{"compound": "cubic SRO", "method": "PBE", "remark": "doubtful", "net magnetic moment [μB per atom]": 0.4, "measured": "SrRuO3 (orthorhombic perovskite, Pnma): saturation moment per atom 0.32 μB (single crystal, magnetization)"}
{"compound": "ordered Hf₀.₂₅Zr₀.₇₅Se₂", "space_group": "No. 164", "system": "under biaxial strain of +1% in the (0001) plane", "method": "GFN1-xTB (tight binding)", "remark": "doubtful: it relaxed to a cell whose proportions differ from the given one's by over 8%", "energy relative to the unstrained cell [meV/atom]": 1.492, "mean in-plane stress, positive in tension [GPa]": 0.932}
{"compound": "GeCuTe₂", "space_group": "No. 123", "method": "PBE", "remark": "doubtful", "density of states within about 0.2 eV of the Fermi level [states/eV per atom]": 0.562, "mean Fermi velocity [10⁵ m/s]": 5.577}
{"compound": "VPbS₂", "space_group": "No. 194", "system": "under biaxial strain of -1% in the (112̄0) plane", "method": "r2SCAN", "remark": "doubtful", "density of states within about 0.2 eV of the Fermi level [states/eV per atom]": 0.344}
{"compound": "strontium hafnate", "space_group": "No. 127", "method": "SevenNet-l3i5 (machine-learned potential)", "volume [Å³ per atom]": 14}
{"compound": "face-centered tetragonal indium", "method": "MS2", "density of states within about 0.2 eV of the Fermi level [states/eV per atom]": 0.444, "mean Fermi velocity [10⁵ m/s]": 15.55}
{"compound": "Ca2ZnO3", "space_group": "Immm", "method": "MACE-MPA-0 (machine-learned potential)", "lowest optical phonon at the zone centre (negative if imaginary) [cm⁻¹]": -120.8}
{"compound": "Hf₂Nb₃", "space_group": "No. 69", "system": "under biaxial strain of -0.75% in the (100) plane", "method": "PBEsol", "volume [Å³ per atom]": 19}
{"compound": "Cd₂MgZnSe₄", "space_group": "No. 17", "method": "PBEsol", "mean electron effective mass [electron masses]": 0.10}
{"compound": "Zn5S3SeTe", "space_group": "Imm2", "system": "-0.5% biaxial strain in the (001) plane", "method": "r2SCAN", "calculated smallest direct gap [eV]": 1.672}
{"compound": "Sc2SeTe2", "space_group": "R3m", "method": "LDA", "remark": "doubtful: it includes the strain energy of another functional's geometry", "formation energy [eV per atom]": -1.3}
{"compound": "Y₃O₄Cl", "space_group": "No. 123", "method": "PBE", "hole mass (harmonic mean over directions) [m_e]": 1.148}
{"compound": "CrAlF₅", "space_group": "No. 71", "method": "PBEsol", "net magnetic moment [μB per atom]": 0.6}
{"compound": "Sn₂GeSeTe₂", "space_group": "No. 156", "method": "HSE06@PBE", "remark": "doubtful: the step to a band edge, which was taken from another method's bands, may not hold here", "calculated smallest direct gap [eV]": 0.395}
{"compound": "KLaTi₂O₆", "space_group": "No. 38", "method": "MACE-MPA-0 (machine-learned potential)", "formation energy [eV per atom]": -3.2}
{"compound": "MoAl", "space_group": "No. 65", "method": "LDA", "volume [Å³ per atom]": 15}